Simulation summary

Sr₃Nb₂SnO₉ [#123] | GGA-PBEsol | ΔEf: -2.74 eV atom⁻¹
L10 NiFe, under uniaxial strain of +3% in the [001] direction | GGA-PBEsol | average transverse strain: -1.105 %
M'-YTaO4 [P2/c], -0.8% biaxial strain in the (001) plane | MACE-MPA-0 (machine-learned potential) | atomic volume: 12.6 Å³/atom [experiment: unstrained YTaO4 (P2/c): volume = 12.25 Å³/atom (diffraction)]
Si6C [R3m], -2.25% uniaxial strain along [11-20] | GFN1-xTB (tight binding) | DOS near EF (about ±0.4 eV): 0.097 states/eV per atom | energy difference ΔE with respect to the unstrained lattice: -5.003 meV/atom | uniaxial stress (tension positive): 1.107 GPa